crystal, symmetry, system, functional, remark, result, expt.
(100)-oriented NiMoSrP2 surface, #119, t_film = 3.9 Å, DFT-PBEsol, -, magnetic moment per atom 0.36 μB/atom, -
Fe7InCN, F-43m, -, LAK, -, magnetic moment per atom 1.91 μB/atom, -
Sn3AgRh4Sr2, #115, "neutral tin vacancy (4-fold site), 30-atom supercell, elemental reference states", PET-MAD-S 1.6 (machine-learned potential), -, energy of formation 2.91 eV, -
CuAuYMg, -, "film with its surfaces parallel to the (110) planes, thickness ~7 Å, Li replacing the outermost Au atoms", DFT-r2SCAN, doubtful, "near-Fermi-level density of states (DOS, window half-width ≈ 0.2 eV) 0.662 states/eV per atom", -
FeSi-type RuSi, P213, -, optB88-vdW, -, theoretical widest DOS gap near the Fermi level E_F 0.236 eV; theoretical highest occupied to lowest unoccupied eigenvalue gap 0.236 eV, band gap = 0.26 eV (electrical transport)
AlVSc2O6, #146, -, r2SCAN+rVV10, -, largest local spin magnetic moment μ_spin 1.584 μB, -
SnAu8, #139, -, optB88-vdW, doubtful: it includes the strain energy of another functional's geometry, E_f 0.04 eV per atom, -
(110)-oriented HfScN2 surface, #123, t_film = 11.2 Å, DFT (LDA), -, "near-Fermi-level density of states (DOS, window half-width ≈ 0.2 eV) 0.271 states/eV per atom", -
Zn6SSe2Te3, #156, "neutral zinc vacancy (site 1 of 6), supercell size: 36 atoms", PBE0, "doubtful: the moment doesn't fit the electron count, so bands are partly filled on this k-mesh", theoretical widest DOS gap near the Fermi level E_F 0.720 eV; theoretical highest occupied to lowest unoccupied eigenvalue gap 0.000 eV; net μ_spin per cell 1 μB; largest local spin magnetic moment μ_spin 0.099 μB, -
AgCdPS4, C2, -, DFT-HSE06, -, theoretical band-gap energy 3.11 eV, -
(11-20)-oriented Ni2LaMgP2 surface, #164, t_film = 4.0 Å, DFT-r2SCAN, -, theoretical band-gap energy 0.00 eV, -
CdMgSSe, #8, -, DFT-r2SCAN, -, E_f -1.16 eV per atom, -
(100)-oriented Zn2Rh5Ti surface, #139, t_film = 7.8 Å, DFT-PBEsol, -, vacuum work function 4.86 eV, -
Sc2Ir6B, Fm-3m, -, HSE12s, -, theoretical band-gap energy 0.00 eV, -
RhP3, Im-3, "Ag substituting for Rh, 1 in 8", DFT-r2SCAN, -, "near-Fermi-level density of states (DOS, window half-width ≈ 0.4 eV) 0.177 states/eV per atom", -
In2Al3Sb5, I-4m2, -, AM05, doubtful: it includes the strain energy of another functional's geometry, E_f -0.10 eV per atom, -